trigonal MgZn5Se2Te4 in No. 156, +1.2% isotropic strain within the (0001) plane by r2SCAN => mh* (harmonic average over directions) 0.343 m0, total energy per atom referenced to zero strain 2.322 meV atom⁻¹, ⟨σ∥⟩ (tension positive) 1.181 GPa
cubic CdGa7 in No. 225 by PBEsol => formation energy 0.0 eV/atom
monoclinic Ba2MoAgO6 in No. 12 by r2SCAN => a 10.08 angstrom, cell parameter along the b axis 5.934 angstrom, lattice constant c 5.988 angstrom, ρ 6.610 g/cm3, average nearest-neighbor distance 2.112 angstrom, angle β between the conventional lattice vectors a and c 126.3 degrees
hexagonal Sc6PtAl2 in No. 189 by PBEsol => atomic volume 21 A^3/atom
monoclinic YGa4 in No. 11 by PET-OMat-S (machine-learned potential) (remark: without LO-TO splitting) => highest optical phonon frequency at Γ 268 cm⁻¹
tetragonal Cd5CrNi2O8 in No. 123 by r2SCAN => atomic volume 12 A^3/atom
monoclinic Al2Ti2O7 in No. 15, P = 3 GPa by DD-RSH-CAM => calculated bandgap energy 6.9 eV
tetragonal Ta3Ni2 in No. 139 by PBEsol => lowest optical phonon frequency at Γ (imaginary shown as negative) 102.8 cm⁻¹
Nb3Mo3SiGe in R3 by r2SCAN+rVV10 => atomic volume 16 A^3/atom
tetragonal In2BiSe in No. 123 by HISS => near-Fermi-level density of states (DOS, window half-width ≈ 0.2 eV) 0.289 states/eV per atom, average Fermi velocity 11.18 10⁵ m/s
Ge2Bi2Se5, two-dimensional (2D) nanosheet by r2SCAN => average electron effective mass 0.13 m0
Cr3Ge in Fm-3m by PBEsol => near-Fermi-level density of states (DOS, window half-width ≈ 0.2 eV) 0.874 states/eV per atom, average Fermi velocity 2.235 10⁵ m/s, spin polarization near EF -35.46 %, maximum local spin moment 1.332 Bohr magnetons, magnetocrystalline anisotropy energy (positive for an easy axis) 0.000 meV atom⁻¹, magnetocrystalline anisotropy energy density (positive for an easy axis) 0.000 MJ/m³
trigonal Ti2Si2MoC5 in No. 156, P3m1-type order, 0% pairs of dissimilar atoms by PBEsol => near-Fermi-level density of states (DOS, window half-width ≈ 0.4 eV) 0.400 states/eV per atom, E − E(P3m1 order, 25% unlike pairs) 29.84 meV atom⁻¹
trirutile Li2TiF6, P = 9 GPa by PBEsol => a 4.457 angstrom, lattice constant c 8.546 angstrom, ρ 3.438 g/cm3, average nearest-neighbor distance 1.866 angstrom, shortest F–neighbor distance in the first coordination shell 1.854 angstrom, longest F bond length in the first coordination shell 1.961 angstrom [experiment: Li2TiF6 (P42/mnm) at ambient pressure: a = 4.63, c = 8.935 Å (diffraction)]
tetragonal ordered Ta1.75Nb0.25Au in No. 107 by v2-sregTM => near-Fermi-level density of states (DOS, window half-width ≈ 0.4 eV) 0.694 states/eV per atom
hexagonal InAlS3 in No. 194, +1% isotropic strain within the (10-10) plane by HSE06@PBE => calculated bandgap energy 2.1 eV